First-principles data

According to PET-OMat-S (machine-learned potential), barium palladium phosphide (BaPd2P2) (P4/mmm, #123) has a volume per atom of 21.3 Å3/atom.
According to MEAM (force field), Fe2Co3Ni3 intermetallic (P-4m2, #115) ((001)-plane biaxial strain: +1.5%) has an E_strain of 3.901 meV/atom and a mean biaxial stress (tension positive) of 3.570 GPa.
According to GFN1-xTB (tight binding), tin silicide (SnSi7) (P-4m2, #115) (same cell size and shape as GeSi7) has a B_0 of 100 GPa.
At the PBEsol level, a nanosheet of MoSSe (isotropic in-plane strain of +1%) shows an E_strain of 2.627 meV/atom and an avg. in-plane σ_2D (tension > 0) of 1.526 N/m.
According to optB86b-vdW, zinc-blende GeSi has a volume per atom of 21.6 Å3/atom.
At the PBE level, Ca3GeS (Pm-3m, #221) shows a volume per atom of 29.1 Å3/atom.
At the HSE06@PBE level, In2AlGaS6 (P-6m2) shows a computed bandgap of 1.30 eV.
At the PET-OMAD-S (machine-learned potential) level, rubidium lanthanum sulfide (RbLaS2) (R-3m, #166) ((10-10)-plane biaxial strain: +1.2%) shows a volume per atom of 30.2 Å3/atom. In experiments on unstrained RbLaS2 (R-3m), the volume is 30.54 Å³/atom (293 K, diffraction).